TiS2 (P-3m1) by PBE+D3(BJ) → atomic volume 17.9 Å^3/atom; vs lab value: volume 18.96 Å³/atom (diffraction)
BiGaTe3 (#12) by r²SCAN → atomic volume 31.1 Å^3/atom
Ag6AsPO8 (#195) by SevenNet-l3i5 (machine-learned potential) → atomic volume 14.8 Å^3/atom
NbVO5 (#8) by PET-OMAD-S (machine-learned potential) → atomic volume 13.0 Å^3/atom
zinc blende Sn0.5Si0.5 by RPBE → atomic volume 28.6 Å^3/atom
Na6SbPS8 (#81) by PBE → atomic volume 23.0 Å^3/atom
Sc3Al2N5 (Immm) by MACE-MPA-0+D3(BJ) (machine-learned potential) → atomic volume 10.1 Å^3/atom
corundum-type dititanium trioxide (#167) by MACE-MPA-0 (machine-learned potential) → atomic volume 10.6 Å^3/atom; vs lab value: volume 10.44 Å³/atom (diffraction)
cubic lanthanum aluminum oxide by PBE → atomic volume 11.1 Å^3/atom; vs lab value: volume 11.11 Å³/atom (diffraction)
Li4In2AlAs (#12) by MACE-MPA-0 (machine-learned potential) → atomic volume 18.0 Å^3/atom
orthorhombic PtSi (Pnma) by PBEsol → atomic volume 14.9 Å^3/atom; vs lab value: volume 14.95 Å³/atom (diffraction)
NiCu2 (#12) by SevenNet-l3i5 (machine-learned potential) → atomic volume 11.3 Å^3/atom